Computed values

Sc2PdAg (Immm) | DFT (r2SCAN) | unit-cell edge length a 4.729 Å | length of lattice vector b 4.734 Å | lattice parameter c 6.735 Å | mass density 6.701 g cm⁻³ | nearest-neighbor distance averaged over all atoms 2.903 Å | average bond length from Ag to its 8 closest atoms 2.904 Å
Au2Ga2Se3Te (C2, No. 5) | SOGGA (remark: doubtful: the gap is so narrow that the bands may be inverted) | conduction-band effective mass 0.04 m0
PdAg (Fddd, No. 70) | vdW-DF3-opt1 | volume 15.8 Å3/atom
Pt4Cu (I4/mmm, No. 139) | r2SCAN+SOC | heat of formation -0.05 eV atom⁻¹
LaInGe (C2/m) | hybrid DFT (HSE06) | calculated energy gap 0.00 eV
Cu4Zn2Sn2Se7S (P1) | PET-MAD-S 1.6+D3(BJ) (machine-learned potential) | heat of formation -0.47 eV atom⁻¹
CsBrF6 (R-3m, No. 166), ε_biax = +1.5% in the (11-20) plane | DFT (PBEsol) (remark: without LO-TO splitting) | highest-frequency Γ mode without LO–TO splitting 553 cm⁻¹; vs measured: unstrained CsBrF6 (R-3): highest zone-centre phonon 562 cm⁻¹ (powder, Raman)
PtO2 (P-3m1, No. 164), at the lattice parameters of NiO2 | vdW-DF3-opt1 (remark: doubtful: it relaxed to a cell whose proportions differ from the given one's by over 8%; without LO-TO splitting) | highest-frequency Γ mode without LO–TO splitting 611 cm⁻¹; vs measured: unstrained PtO2 (α, P-3m1): highest zone-centre phonon 560 cm⁻¹ (Eg, highest of Raman-active modes only, Raman scattering)